KY4Cu3W8O32 in C2, #5 by HSE06 => calculated electronic band gap E_g with SOC included 2.53 eV, density 6.93 g/cm³, ΔE vs. competing phases 59 meV per atom
SrPd3Bi2 in C2/m, #12, (100) facet by r2SCAN => surface energy per unit area 0.66 J/m^2
L21 Au2HfIn by r2SCAN => heat of formation -0.44 eV atom⁻¹
Co2MnAl in Fm-3m, neutral Co vacancy, Co-rich by r2SCAN => formation energy E_f 1.73 eV
K3W2N5 in I41 by an optimally tuned hybrid with spin-orbit coupling => calculated bandgap 3.57 eV
defect chalcopyrite HgGa2S4 by HSE06 => calculated bandgap 2.70 eV; vs expt.: band gap = 2.84 eV (300 K, same data interpreted as direct gap, unpolarized, optical measurements)
Ag2GeO3 in P2_12_12_1, #19 by r2SCAN => r2SCAN high-frequency relative permittivity 5.43
NaInTe2 in I-42d, #122 by r2SCAN => V/N 38.4 Å3/atom; vs expt.: NaInTe2 (I4/mcm): volume = 31.53 Å³/atom (diffraction)